First-principles data

In3Na2TiO6 (C2/m) | HSE06 | formation energy from the elements -1.44 eV/atom
CuNi3 (I4/mmm, #139) | PBEsol | net spin moment 0.37 μB/atom
TiMnCo4Sn2 (P4/nmm) | v2-sregTM | density of electronic states g(E) within roughly 0.4 eV on either side of the Fermi level 0.325 states/eV per atom | spin polarisation near the Fermi level 80.67 % | largest single-site spin moment (m_max) 3.284 μ_B
Al2Fe2Y (I4/mmm, #139), no spin | r2SCAN-L (remark: doubtful: it includes the strain energy of another functional's geometry) | relative energy vs. the run started from ferromagnetic order 184.1 meV per Fe atom
gamma-MnS (P63mc), spins up-up-down-down | r2SCAN | net spin moment 0.00 μB/atom
ReCoAs2 (P63/mmc, #194) | HSE06 | formation energy from the elements 0.04 eV/atom
Ga2Co2Ir2FeMn (P-4m2, #115) | BEEF-vdW | mean atomic volume 13.2 Å3/atom
Al5N3PAs (Imm2), +0.5% biaxial strain in the (010) plane | PET-OMat-S (machine-learned potential) | mean atomic volume 14.4 Å3/atom
Co2TiAs2 (P-3m1, #164), +1% uniaxial strain along [1-100] | PBEsol | calculated band gap 0.00 eV
Cd2SeTe (P3m1, #156), +3% biaxial strain in the (11-20) plane | HSE06 | unit-cell parameter a 4.564 Å | c-axis length 30.27 Å | crystallographic density Dx 5.406 g/cm3 | ⟨dNN⟩ 2.746 Å | minimum distance from Se to its nearest neighbors 2.703 Å | longest center-to-vertex distance in the Se coordination polyhedron 2.764 Å
C13H11Br2N2Sb (Cm, #8), -1% biaxial strain in the (001) plane | HSE06 | mean atomic volume 14.8 Å3/atom [lab value: unstrained C13H11Br2N2Sb (Cm): volume 12.23 Å³/atom (120 K, diffraction)]
FePt2B (Pnma) | PBEsol | density of electronic states g(E) within roughly 0.4 eV on either side of the Fermi level 0.691 states/eV per atom | spin polarisation near the Fermi level -47.12 % | largest single-site spin moment (m_max) 2.588 μ_B
Zr4N2O5 (I4cm, #108), -1% biaxial strain in the (110) plane | r2SCAN+rVV10 | mean atomic volume 11.7 Å3/atom
Pd2W3 (I4/mmm, #139), +3% biaxial strain in the (110) plane, other dimensions held | r2SCAN | ⟨dNN⟩ 2.738 Å | minimum distance from Pd to its nearest neighbors 2.738 Å | longest center-to-vertex distance in the Pd coordination polyhedron 2.934 Å
TaLuO4 (I41/amd, #141) | LDA | calculated Eg (direct) 4.152 eV
Sn7Se6Te (C2/m, #12), on the lattice of Ge7Se6Te | PBEsol | density of electronic states g(E) within roughly 0.4 eV on either side of the Fermi level 0.167 states/eV per atom